DFT results

AgCu2Al4 (I4/mmm) by MACE-MPA-0 (machine-learned potential) -> V/N 16.2 Å³ per atom
HgTe (P3221) by DFT-PBEsol -> V/N 29.8 Å³ per atom; vs observed: HgTe (F-43m): volume 33.70 Å³/atom (diffraction)
CuAgHgSnSe2Te2 (C2) by DFT-r2SCAN -> V/N 29.2 Å³ per atom
LaPtNi (Imma) by PET-OMat-S (machine-learned potential) -> V/N 18.5 Å³ per atom
Nb2AlC (R3m) by DFT-r2SCAN -> V/N 14.5 Å³ per atom
SrMg2Sb2O8 (R-3) by DFT-PBEsol -> V/N 13.2 Å³ per atom
Pd5AgS (P4/mmm) by DFT (LDA) -> V/N 14.7 Å³ per atom
Ag2LiRhH6 (Fm-3m) by vdW-DF3-opt1 -> V/N 8.5 Å³ per atom
CuGaC4P4 (P-43m) by PET-OMAD-S (machine-learned potential) -> V/N 29.4 Å³ per atom
Zn4Hf3SnO12 (P-1) by MACE-MPA-0 (machine-learned potential) -> V/N 11.5 Å³ per atom
Ca4Mg (I4/m) by TM -> V/N 37.1 Å³ per atom
BiHAt2 (P63/mmc) by rev-vdW-DF2 -> V/N 31.1 Å³ per atom